| Formula | Symmetry | Case | Method | Remark | Result | lab value |
|---|---|---|---|---|---|---|
| Cd3ZnTe4 | Cmmm | - | DFT-PBE | doubtful: it includes the strain energy of another functional's geometry | ΔH_f -0.23 eV per atom | - |
| VPtS2Se2 | P2/m | - | PBE+D3(BJ) | - | ΔH_f -0.52 eV per atom | - |
| CoCu | I41/amd | - | DFT-PBE | - | Drude plasma energy ħω_p along the c axis 6.001 eV; direction-averaged ρλ 8.020 10⁻¹⁶ Ω m²; ρλ figure of merit for basal-plane transport 7.601 10⁻¹⁶ Ω m²; ρ_0λ along c 9.016 10⁻¹⁶ Ω m² | - |
| TiVO4 | Pmn21 | - | DFT-PBEsol | - | electronic density of states near the Fermi level (within about 0.4 eV) 0.347 states/eV per atom; spin polarization ratio near the Fermi energy 85.58 %; largest single-site spin moment (m_max) 0.764 μB | - |
| Ge₂BiSbTe₅ | Cm | - | DFT-PBEsol | - | ΔH_f -0.08 eV per atom | - |
| WMo₃S₇Te | P3m1 | -2% biaxial strain in the (0001) plane | PBE+D3(BJ) | - | unit cell dimension a 3.125 Å; cell length c 24.78 Å; ρ 6.526 g/cc; mean NN distance 2.418 Å; minimum first-shell coordination distance d_min of Te 2.695 Å; longest Te bond length in the first coordination shell 2.695 Å | - |
| rock-salt RbBr | Fm-3m | at 4 GPa | DFT-r2SCAN | - | unit cell dimension a 6.524 Å; ρ 3.957 g/cc; mean NN distance 3.262 Å; minimum first-shell coordination distance d_min of Br 3.262 Å; longest Br bond length in the first coordination shell 3.262 Å; relative volume change -16.46 % | RbBr (Fm-3m) at ambient pressure: a = 6.89 Å (298 K), density = 3.41 g/cm³ |
| LaAl2Ge2 | P-3m1 | - | DFT-PBE | - | electronic density of states near the Fermi level (within about 0.2 eV) 0.353 states/eV per atom | - |
| HfZr2Nb2N5 | R3m | -0.8% biaxial strain in the (0001) plane | DFT-r2SCAN | doubtful: the k-mesh, or the interpolation on it, may be too coarse | minimum first-shell coordination distance d_min of N 2.214 Å; longest N bond length in the first coordination shell 2.301 Å | - |
| stishovite (SiO2) | P42/mnm | - | MACE-MPA-0 (machine-learned potential) | - | compression modulus 281 GPa | bulk modulus = 316 GPa (stishovite) |
| Ge3N4 | I-43d | - | HSE06@PBE | - | theoretical E_g^dir 3.210 eV | - |
| Lu2AsPO8 | I-4m2 | +1.6% biaxial strain in the (100) plane | DFT-PBEsol | - | avg. in-plane stress (+ = tension) 5.708 GPa | - |
| tetrataenite (NiFe) | - | - | DFT-PBEsol | - | electronic density of states near the Fermi level (within about 0.2 eV) 0.633 states/eV per atom; mean carrier speed at the Fermi energy 4.637 10⁵ m/s; spin polarization ratio near the Fermi energy -48.93 %; largest single-site spin moment (m_max) 2.684 μB | Fe0.5Ni0.5 (alloy, Fm-3m): ordered moment = 2.6 μB (for Fe, neutron diffraction and magnetometry) |
| Mn4InAlB4 | Cmmm | spins alternating (100) planes | DFT-PBEsol | - | theoretical VBM–CBM gap 0.00 eV | - |
| NbW₃S₂Se₆ | P3m1 | +3.6% biaxial strain in the (0001) plane | rev-vdW-DF2 | - | V/N 21.3 Å3/atom | - |
| Cd₇Ge | P4/mmm | - | SCAN | - | theoretical VBM–CBM gap 0.00 eV | - |
| calcite-type CdCO₃ | - | - | optB88-vdW | - | V/N 11.8 Å3/atom | volume = 11.39 Å³/atom (diffraction) |
| WMoS6 | P4/mmm | - | revTPSS | doubtful: it includes the strain energy of another functional's geometry | ΔH_f 0.07 eV per atom | - |
| Sr₂InTaO₆ | Fm-3m | - | DFT-r2SCAN | - | theoretical E_g^dir 4.869 eV | Sr2InTaO6 (P21/c): band gap = 3.84 eV (powder, diffuse reflectance) |
| YFe₃ | R-3m | - | DFT (LDA) | doubtful: the result may owe much to the strain of another method's geometry | largest single-site spin moment (m_max) 2.199 μB | ordered moment = 1.77 μB (polycrystal, for Fe, 2 K, mean over Fe sites) |
| Ti₄CrN₅ | Immm | - | DFT-PBEsol | - | V/N 9.1 Å3/atom | - |
| MgCd₅S₃Se₃ | P3m1 | - | SevenNet-0 (machine-learned potential) | - | isotropic shear modulus μ (Hill approximation) 14.68 GPa; E_Hill 39.94 GPa; elastic modulus C11 67.39 GPa; elastic modulus C12 39.74 GPa; elastic modulus C13 34.13 GPa; elastic modulus C33 76.83 GPa | - |
| GeSi₃ | P3m1 | -2.4% biaxial strain in the (0001) plane | PET-OMat-S (machine-learned potential) | without LO-TO splitting | highest optical phonon frequency at Γ 505 cm⁻¹ | Si0.75Ge0.25 (diamond-type random alloy, Fd-3m): highest zone-centre phonon = 502 cm⁻¹ (film, 300 K, Raman scattering) |
| zinc-blende SiGe | F-43m | +1.2% biaxial strain in the (110) plane | DFT-PBE | - | lowest optical-branch frequency at the BZ center (negative for an imaginary mode) 388.9 cm⁻¹ | - |